Computed values

* wolframite InTaO4 [P2/c], under uniaxial strain of -3% in the [100] direction: HSE06@PBE calculated band gap 5.55 eV
* tetragonal IrCo3CuAl3 [P4mm]: hybrid DFT (HSE06) calculated band gap 0.00 eV
* trigonal Sn5SSe5Te4 [P3m1], (0001) plane strained biaxially by -1%: rev-vdW-DF2 calculated band gap 0.00 eV
* orthorhombic ordered Sn0.125Ge0.75Si0.125 [Amm2]: GFN1-xTB (tight binding) calculated band gap 0.00 eV
* rhombohedral CaTiH4 [R-3m]: hybrid DFT (HSE06) calculated band gap 0.00 eV
* orthorhombic MoPt2 [Immm], under an applied pressure of 12 GPa: DFT (r2SCAN) calculated band gap 0.00 eV
* K3AuS2 [R32]: hybrid DFT (HSE06) calculated band gap 2.33 eV
* NaCl-type InTe, under uniaxial strain of +1.2% in the [111] direction: hybrid DFT (HSE06) calculated band gap 0.00 eV [measured: unstrained InTe (I4/mcm): band gap = 0.22 eV (polycrystal, optical absorption)]
* rhombohedral AgBC4PN3 [R3m], ε = +2.4% along [11-20], all other strain components zero: hybrid DFT (HSE06) calculated band gap 5.10 eV
* RuAu3Al4 [P4/mmm]: PBEsol+DMFT calculated band gap 0.00 eV
* HfSiO4 [I41/amd], +0.5% uniaxial strain along [001]: hybrid DFT (HSE06) calculated band gap 7.23 eV [measured: unstrained HfSiO4 (amorphous): band gap = 6.0 eV]
* orthorhombic Mg2CdY3Cu3 [Amm2]: hybrid DFT (HSE06) calculated band gap 0.00 eV